Calculated properties

* VO(BO3) in P3, trigonal: r2SCAN+U formation enthalpy -2.37 eV atom⁻¹
* Ti3O3N2 in Cmcm, orthorhombic: r²SCAN shear modulus μ 92 GPa, Young's modulus E 238 GPa
* BaCd2InSn in P4/nmm: r²SCAN atomic volume 29.3 Å^3/atom
* NiW2Se4Cl2 in P-3m1: r2SCAN+rVV10 formation enthalpy -0.78 eV atom⁻¹
* BeGaBO4 in R3, rhombohedral, temperature: 300: PBEsol largest eigenvalue of the κ_l tensor at 300 K (Peierls–Boltzmann equation, DFT-PBEsol) 23.94 W/(m K), directionally averaged isotopically pure lattice thermal conductivity κ_lat at 300 K from the Boltzmann transport equation with the PBEsol functional 18.97 W/(m K), four-phonon scattering fraction for heat-carrying phonons at 300 K (BTE, PBEsol) 3.3 %, Λ_50 (PBEsol phonon BTE, 300 K) 184.6 nm, a-axis lattice thermal conductivity at 300 K (BTE, PBEsol) 16.18 W/(m K), lattice thermal conductivity along the b axis at 300 K from the Boltzmann transport equation with PBEsol 16.18 W/(m K)
* In3SnO6 in R-3: r²SCAN majority-minus-minority spin polarisation of the current 0.00 %, lowest intraband plasma frequency over all polarization directions 3.51 eV, maximum plasma frequency over all directions 3.62 eV, ρλ 34.8 10⁻¹⁶ Ω m², ρλ figure of merit along the optimum axis 34.2 10⁻¹⁶ Ω m², ρλ along the worst axis 36.1 10⁻¹⁶ Ω m²
* MgSn4Te5 in I4/m, tetragonal, temperature: 600, bands: hse06, carriers: holes, doping: 19: AMSET without the carriers' screening of phonons (r2SCAN's bands fitted to HSE06's, with spin-orbit coupling) Fröhlich scattering fraction for holes in the impurity-free crystal at 600 K 94 %, hole POP scattering rate at 600 K (undoped crystal) 40.6 per ps, S (AMSET, p = 10¹⁹ cm⁻³, T = 600 K) 295 μV/K
* half-Heusler ZrIrSb: HSEsol computed direct band gap 2.72 eV, density ρ 10.97 g/cm3, E_hull (compound itself excluded from the hull) -362 meV atom⁻¹ [lab value: smallest direct gap = 1.9 eV (powder, diffuse reflectance)]
* ZrN (zirconium mononitride) in P63/mmc, hexagonal: r2SCAN+rVV10 bulk elastic modulus 265 GPa [lab value: ZrN (Fm-3m): bulk modulus = 216 GPa (single crystal, from measured single-crystal elastic constants)]
* InSI (indium sulfoiodide) in R3m, rhombohedral: r2SCAN+rVV10 atomic volume 29.1 Å^3/atom
* Hf5Zr3Ti in P-62m, hexagonal: r²SCAN bulk elastic modulus 104 GPa
* (101)-oriented TlGa2I3 surface in P21/m, monoclinic: r2SCAN+rVV10 surface formation energy 0.25 J m⁻²
* Ca3Ta2N4 in P-3m1, trigonal: r²SCAN density ρ 7.02 g/cm3, E_hull (compound itself excluded from the hull) 118 meV atom⁻¹, E_coh per atom 5.80 eV atom⁻¹, D(E_F) 0.42 per eV per atom
* Ag2HgSnTe3S in Cm: r2SCAN+rVV10 computed energy gap 0.22 eV
* GaCrVO4F in C2/m, monoclinic, temperature: 300: HSE06 relative contribution of four-phonon processes to the scattering of heat-carrying modes at 300 K, from the Boltzmann transport equation with HSE06 3.6 %, mean free path above which phonons carry half of the heat at 300 K (Boltzmann transport, HSE06) 63.4 nm
* Bi2FeCrO6 in R3: HSE06 formation enthalpy -1.55 eV atom⁻¹
* Sr3V3Mo4S14F3 in Pm, no spin: r²SCAN atomic volume 19.5 Å^3/atom
* AuAsTe in C2/c, monoclinic, temperature: 600, carriers: holes, doping: 19: strained cells' stresses (r2SCAN+rVV10) longitudinal modulus used as AMSET input 67 GPa
* HoNbO3 in P21, monoclinic: r2SCAN+U bulk elastic modulus 181 GPa
* HgGa2Se2 in P-6m2: r2SCAN+rVV10 formation enthalpy -0.50 eV atom⁻¹
* Ru4Nb10O7 in P4/mmm, tetragonal: r²SCAN shear modulus μ 123 GPa, Young's modulus E 316 GPa
* MgMoN2 in P63/mmc, hexagonal: Boltzmann equation in r2SCAN wave-like tunneling fraction of the lattice thermal conductivity at 300 K calculated with r2SCAN 0.00 %, highest-to-lowest directional ratio of lattice thermal conductivity κ_l at 300 K obtained by solving the BTE with r2SCAN force constants 2.21, r2SCAN BTE phonon thermal conductivity κ_ph in the direction of poorest heat conduction at 300 K 30.48 W/(m K), mode-averaged phonon linewidth normalized by frequency at 300 K with the r2SCAN meta-GGA 0.4 %, orientation-averaged phonon thermal conductivity at 300 K from r²SCAN Boltzmann transport calculations 54.98 W/(m K)
* (102)-oriented HfGe2N4 surface in P4122, tetragonal: r²SCAN (remark: may be polar) surface formation energy 1.54 J m⁻²
* CdRh2Se4 in Fd-3m, cubic: r²SCAN magnetization M 0.00 μ_B/atom